Experiment gives FeBr3 (R-3) an ordered moment of 4.9 μB (single crystal, for Fe, 4.8 K, single-crystal neutron diffraction). At the DFT (PBE) level, rhombohedral FeBr$_{3}$ (iron tribromide) (space group R-3, #148) shows a maximum magnetic moment on an individual atom of 3.68 μB, a μ_0M_s of 0.00 T and an energy of the lowest non-ferromagnetic order relative to the ferromagnetic state of -46 meV per magnetic atom.
According to r2SCAN meta-GGA, orthorhombic Sr$_{3}$CuFe$_{2}$O$_{8}$ (space group Pmmm, #47) has a maximum magnetic moment on an individual atom of 3.21 μB, a μ_0M_s of 0.00 T, a magnitude of the spin polarisation P at the Fermi energy of 0.0 % and an energy of the lowest non-ferromagnetic order relative to the ferromagnetic state of -6 meV per magnetic atom.
According to r2SCAN meta-GGA, Li4CuZnO4 (space group Imm2) has a maximum magnetic moment on an individual atom of 0.64 μB, a μ_0M_s of 0.00 T and an energy of the lowest non-ferromagnetic order relative to the ferromagnetic state of -5 meV per magnetic atom.
According to r2SCAN meta-GGA, trigonal MgNiSe$_{2}$ (space group P-3m1, #164) has a maximum magnetic moment on an individual atom of 1.39 μB, a μ_0M_s of 0.00 T and an energy of the lowest non-ferromagnetic order relative to the ferromagnetic state of -36 meV per magnetic atom.
At the r2SCAN meta-GGA level, rhombohedral CdCr$_{8}$Ge$_{3}$Se$_{16}$ (space group R3m, #160) shows a maximum magnetic moment on an individual atom of 3.03 μB, a μ_0M_s of 0.44 T, a magnitude of the spin polarisation P at the Fermi energy of 100 % and an energy of the lowest non-ferromagnetic order relative to the ferromagnetic state of 15 meV per magnetic atom.
According to r2SCAN meta-GGA, hexagonal Cr$_{2}$BeB$_{6}$ (space group P6/mmm, #191) has a maximum magnetic moment on an individual atom of 1.86 μB, a μ_0M_s of 0.64 T, a magnitude of the spin polarisation P at the Fermi energy of 6 % and an energy of the lowest non-ferromagnetic order relative to the ferromagnetic state of 19 meV per magnetic atom.
According to DFT (PBE), Mn2Co4BeSi (space group P4/mmm) has a maximum magnetic moment on an individual atom of 2.48 μB, a μ_0M_s of 1.10 T, a magnitude of the spin polarisation P at the Fermi energy of 88 % and an energy of the lowest non-ferromagnetic order relative to the ferromagnetic state of 55 meV per magnetic atom.
According to r2SCAN+rVV10, KCrO2 (space group R-3m) has a maximum magnetic moment on an individual atom of 2.43 μB, a μ_0M_s of 0.00 T and an energy of the lowest non-ferromagnetic order relative to the ferromagnetic state of -15 meV per magnetic atom.
According to r2SCAN meta-GGA, orthorhombic NiF$_{4}$ (nickel(IV) fluoride) (space group Cmce, #64) (remark: the magnetic order is undecided) has a maximum magnetic moment on an individual atom of 0.58 μB, a μ_0M_s of 0.00 T, a magnitude of the spin polarisation P at the Fermi energy of 0.0 % and an energy of the lowest non-ferromagnetic order relative to the ferromagnetic state of 0.0 meV per magnetic atom.
According to r2SCAN meta-GGA, tetragonal CaMnOsGe$_{2}$ (space group I-4m2, #119) has a maximum magnetic moment on an individual atom of 3.29 μB, a μ_0M_s of 0.39 T, a magnitude of the spin polarisation P at the Fermi energy of 19 % and an energy of the lowest non-ferromagnetic order relative to the ferromagnetic state of 29 meV per magnetic atom.
At the r2SCAN+rVV10 level, Ni2Mn3V3O12 (space group R3) shows a maximum magnetic moment on an individual atom of 3.52 μB, a μ_0M_s of 0.72 T, a magnitude of the spin polarisation P at the Fermi energy of 100 % and an energy of the lowest non-ferromagnetic order relative to the ferromagnetic state of -40 meV per magnetic atom.
According to r2SCAN+U+rVV10, orthorhombic Mn$_{2}$FeCl$_{6}$ (space group P2$_{1}$2$_{1}$2, #18) has a maximum magnetic moment on an individual atom of 4.47 μB, a μ_0M_s of 0.00 T and an energy of the lowest non-ferromagnetic order relative to the ferromagnetic state of -33 meV per magnetic atom.
According to r2SCAN+rVV10, monoclinic Mn$_{3}$Br$_{8}$ (space group C2/m, #12) (remark: the magnetic order is undecided) has a maximum magnetic moment on an individual atom of 4.36 μB, a μ_0M_s of 0.00 T, a magnitude of the spin polarisation P at the Fermi energy of 0.0 % and an energy of the lowest non-ferromagnetic order relative to the ferromagnetic state of -3 meV per magnetic atom.
At the r2SCAN meta-GGA level, MoFeGa4 (space group F222) shows a maximum magnetic moment on an individual atom of 2.52 μB, a μ_0M_s of 0.27 T, a magnitude of the spin polarisation P at the Fermi energy of 99 % and an energy of the lowest non-ferromagnetic order relative to the ferromagnetic state of 103 meV per magnetic atom.
At the r2SCAN meta-GGA level, rhombohedral Cu$_{3}$Mg$_{2}$GaO$_{8}$ (space group R-3m, #166) shows a maximum magnetic moment on an individual atom of 1.03 μB, a μ_0M_s of 0.00 T and an energy of the lowest non-ferromagnetic order relative to the ferromagnetic state of -20 meV per magnetic atom.
According to r2SCAN meta-GGA, Gd3AgGa5 (space group P-62m) has a maximum magnetic moment on an individual atom of 7.19 μB, a μ_0M_s of 0.00 T, a magnitude of the spin polarisation P at the Fermi energy of 0.0 % and an energy of the lowest non-ferromagnetic order relative to the ferromagnetic state of -1 meV per magnetic atom.
As measured, RbFeMo2O8 (P-3) has an ordered moment of 3.9 μB (for Fe). According to r2SCAN meta-GGA, trigonal RbFeMo$_{2}$O$_{8}$ (rubidium iron molybdate) (space group P-3, #147) has a maximum magnetic moment on an individual atom of 3.94 μB, a μ_0M_s of 0.00 T and an energy of the lowest non-ferromagnetic order relative to the ferromagnetic state of -6 meV per magnetic atom.
According to r2SCAN meta-GGA, ScFeSi (space group Pnma) has a maximum magnetic moment on an individual atom of 2.43 μB, a μ_0M_s of 0.00 T, a magnitude of the spin polarisation P at the Fermi energy of 0.0 % and an energy of the lowest non-ferromagnetic order relative to the ferromagnetic state of -38 meV per magnetic atom.
According to r2SCAN meta-GGA, VF3 (space group P21/c) has a maximum magnetic moment on an individual atom of 1.52 μB, a μ_0M_s of 0.47 T and an energy of the lowest non-ferromagnetic order relative to the ferromagnetic state of 10 meV per magnetic atom.
According to r2SCAN meta-GGA, rhombohedral Ni$_{2}$FeS$_{3}$ (space group R-3, #148) has a maximum magnetic moment on an individual atom of 3.23 μB and a μ_0M_s of 0.27 T.
At the r2SCAN meta-GGA level, tetragonal Ni$_{2}$BeAl (space group P4/mmm, #123) (remark: the magnetic order is undecided) shows a maximum magnetic moment on an individual atom of 0.12 μB, a μ_0M_s of 0.06 T, a magnitude of the spin polarisation P at the Fermi energy of 2 % and an energy of the lowest non-ferromagnetic order relative to the ferromagnetic state of 1 meV per magnetic atom.
According to r2SCAN meta-GGA, Ba3MnFe2O9 (space group P-6m2) has a maximum magnetic moment on an individual atom of 3.71 μB, a μ_0M_s of 0.00 T and an energy of the lowest non-ferromagnetic order relative to the ferromagnetic state of -30 meV per magnetic atom.
In experiments on Mn2O3 (Pbca), the ordered moment is 4.2 μB (for Mn, 2 K, neutron powder diffraction). At the r2SCAN meta-GGA level, cubic Mn$_{2}$O$_{3}$ (manganic oxide) (space group Im-3, #204) shows a maximum magnetic moment on an individual atom of 4.55 μB, a μ_0M_s of 1.30 T, a magnitude of the spin polarisation P at the Fermi energy of 100 % and an energy of the lowest non-ferromagnetic order relative to the ferromagnetic state of -9 meV per magnetic atom.
According to r2SCAN meta-GGA, trigonal NbV$_{2}$O$_{6}$ (space group P-31m, #162) has a maximum magnetic moment on an individual atom of 1.12 μB, a μ_0M_s of 0.38 T, a magnitude of the spin polarisation P at the Fermi energy of 100 % and an energy of the lowest non-ferromagnetic order relative to the ferromagnetic state of 14 meV per magnetic atom.
At the r2SCAN meta-GGA level, hexagonal Tm$_{3}$Lu$_{3}$AuBi$_{2}$ (space group P-62m, #189) (remark: 4f moments left out) shows a maximum magnetic moment on an individual atom of 0.33 μB, a μ_0M_s of 0.20 T, a magnitude of the spin polarisation P at the Fermi energy of 21 % and an energy of the lowest non-ferromagnetic order relative to the ferromagnetic state of 11.7 meV per magnetic atom.
At the r2SCAN meta-GGA level, BaOs2O6 (space group P-31m) shows a maximum magnetic moment on an individual atom of 1.16 μB and a μ_0M_s of 0.00 T.
Experiment gives KCo2Se2 (I4/mmm) an ordered moment of 0.6 μB (for Co, give or take 0.1, at 3.5 K, by neutron diffraction, on a powder). At the DFT (PBE) level, tetragonal KCo$_{2}$Se$_{2}$ (space group I4/mmm, #139) shows a maximum magnetic moment on an individual atom of 0.94 μB, a μ_0M_s of 0.24 T, a magnitude of the spin polarisation P at the Fermi energy of 39 % and an energy of the lowest non-ferromagnetic order relative to the ferromagnetic state of 8.7 meV per magnetic atom.
According to r2SCAN meta-GGA, monoclinic UNi$_{4}$C$_{2}$ (space group P2$_{1}$/c, #14) has a maximum magnetic moment on an individual atom of 1.11 μB, a μ_0M_s of 0.19 T, a magnitude of the spin polarisation P at the Fermi energy of 20 % and an energy of the lowest non-ferromagnetic order relative to the ferromagnetic state of 4 meV per magnetic atom.
At the r2SCAN+U level, Ba2MnO3 (space group C2/c) shows a maximum magnetic moment on an individual atom of 3.85 μB, a μ_0M_s of 0.00 T and an energy of the lowest non-ferromagnetic order relative to the ferromagnetic state of -91 meV per magnetic atom.
At the r2SCAN meta-GGA level, Gd-124 (Ba$_{2}$GdCu$_{4}$O$_{8}$) shows a maximum magnetic moment on an individual atom of 6.89 μB, a μ_0M_s of 0.40 T, a magnitude of the spin polarisation P at the Fermi energy of 1 % and an energy of the lowest non-ferromagnetic order relative to the ferromagnetic state of 0.0 meV per magnetic atom.
According to r2SCAN meta-GGA, PaUTiO6 (space group Pc) has a maximum magnetic moment on an individual atom of 1.72 μB, a μ_0M_s of 0.31 T, a magnitude of the spin polarisation P at the Fermi energy of 100 % and an energy of the lowest non-ferromagnetic order relative to the ferromagnetic state of 6 meV per magnetic atom.
At the r2SCAN+U level, triclinic Fe$_{3}$O(BO$_{3}$)$_{2}$ (space group P-1, #2) shows a maximum magnetic moment on an individual atom of 3.67 μB, a μ_0M_s of 0.00 T and an energy of the lowest non-ferromagnetic order relative to the ferromagnetic state of -150.5 meV per magnetic atom.